When La4TeSe3S2 [No. 6] is calculated with rVV10, the mean atomic volume is 33.2 Å^3/atom.
When Ga2Al2TeS3Se2 [No. 1] is calculated with PBEsol, the mean atomic volume is 24.3 Å^3/atom.
When Mg2SiO4 [No. 74] is calculated with PBEsol, the mean atomic volume is 9.7 Å^3/atom. As measured, Mg2SiO4 (Pnma) has a volume of 10.34 Å³/atom (diffraction).
When SrPb4S5 [Immm] is calculated with LDA, the mean atomic volume is 25.3 Å^3/atom.
We ran r²SCAN+rVV10 on SrNiRuGe2 [No. 119] (-1.5% biaxial strain parallel to (001)) and found that its mean atomic volume is 18.1 Å^3/atom.
When Rh5Ni [No. 123] (under 4 GPa) is calculated with r2SCAN, the mean atomic volume is 13.0 Å^3/atom.
We ran PBEsol on CuAl3P2Se2 [No. 115] (+1% biaxial strain parallel to (001)) and found that its mean atomic volume is 21.0 Å^3/atom.
We ran r2SCAN on Al5InAs6 [P-31m] and found that its mean atomic volume is 19.0 Å^3/atom.
We ran HSE06 on V6Pd2CuAu [Amm2] (-2% uniaxial strain along [001]) and found that its mean atomic volume is 13.7 Å^3/atom.
We ran LDA on MgHfRuPt [No. 216] and found that its mean atomic volume is 15.5 Å^3/atom.
We ran mBEEF on Sr2AgAuAsPO8 [No. 38] and found that its mean atomic volume is 15.0 Å^3/atom.
We ran r2SCAN on Cs2LiAg3Cl4I2 [No. 1] and found that its mean atomic volume is 33.1 Å^3/atom.